Formula & Space group & System & Theory & Remark & Result & experiment \\
\hline
Ba$_{2}$TiSnO$_{6}$ & Fm-3m & biaxial ε$_{∥}$ = +0.75%, (110) plane & PBE & - & volume 14 Å³/atom & - \\
GeC & Pmma & - & PET-OMat-S (machine-learned potential) & - & volume 12 Å³/atom & - \\
C & - & sheet & PBE+D3(BJ) & doubtful & work function 4.2 eV & - \\
AlBNP & P-6m2 & 2 GPa & PBE+D3(BJ) & - & calculated band gap 0.7 eV & - \\
Pb3C2Ge & P3m1 & - & r2SCAN & - & volume 23 Å³/atom & - \\
MgZnHf2O6 & R3 & on the lattice of MgZnGe2O6 & SevenNet-l3i5 (machine-learned potential) & - & shear modulus (Hill average) 51.09 GPa; Young's modulus (Hill average) 143.8 GPa; elastic constant C11 353.1 GPa; elastic constant C12 273.9 GPa; elastic constant C13 203.7 GPa; elastic constant C33 305.7 GPa & - \\
h-BN & P6$_{3}$/mmc & biaxial ε$_{∥}$ = +1.2%, (0001) plane & LDA & - & calculated smallest direct gap 3.349 eV & BN (hexagonal (layered), P63/mmc): smallest direct gap = 6.42 eV (film, 300 K, photocurrent excitation spectroscopy) \\
TiAs & Fm-3m & biaxial ε$_{∥}$ = -3%, (001) plane & PET-OMat-S (machine-learned potential) & - & lowest optical phonon at the zone centre (negative if imaginary) 232.0 cm⁻¹ & - \\